Computed values

r²SCAN+SOC run on Mo₄AlGeC₂ (P-6m2) finished: formation energy per atom = -0.13 eV/atom
hybrid DFT (HSE06) run on K₂InBiIBr₅ (P1) finished: mean I–neighbor distance (4 nearest neighbors) = 3.430 Å
DFT (PBEsol) run on Ga₂GeS (R-3m) finished: lowest Γ-point phonon frequency excluding acoustic modes (imaginary reported as negative) = 102.6 cm-1
SevenNet-0 (machine-learned potential) run on Nb₃Ru₄Al (Cmmm) (remark: doubtful: it relaxed to a cell whose proportions differ from the given one's by over 8%) finished: bulk elastic modulus = 224 GPa
SevenNet-l3i5 (machine-learned potential) run on CaPtZnAl₂ (I4mm) finished: shear modulus (VRH average) = 20.32 GPa, Hill-averaged Young's modulus = 56.05 GPa, single-crystal elastic constant C11 = 94.16 GPa, single-crystal elastic constant C12 = 54.87 GPa, single-crystal elastic constant C13 = 75.94 GPa, single-crystal elastic constant C33 = 120.6 GPa
DFT (PBEsol) run on CsNaLiTaS4 (I-4) finished: average volume per atom = 26.9 Å3/atom
DFT (r2SCAN) run on Ge₂HfO₄ (P4₂/mbc) finished: lowest Γ-point phonon frequency excluding acoustic modes (imaginary reported as negative) = 58.89 cm-1, average ε∞ = 4.557, n∞ (orientational average) = 2.135, extraordinary minus ordinary refractive index = 0.097
DFT (r2SCAN) run on V2MoO8 (Cmm2), -1% uniaxial strain along [100] (remark: doubtful: two programs disagree under PBEsol) finished: lattice parameter c = 4.175 Å; vs observed: V2MoO8 (Cmm2): a = 3.62, b = 19.4, c = 4.13 Å (diffraction, on the paper's own axes)
DD-RSH-CAM run on BaSnWO₆ (P312), lattice fixed to that of SrSnWO₆ finished: computed energy gap = 5.33 eV
SG4 run on ordered ScAl₀.₅Ga₀.₅ (P4/mmm) finished: average volume per atom = 18.5 Å3/atom
HISS run on Rh2CuSi2 (P4/mbm) finished: average volume per atom = 12.8 Å3/atom
vdW-DF3-opt1 run on CuHg2GaTe3S (Cm) finished: formation energy per atom = -0.19 eV/atom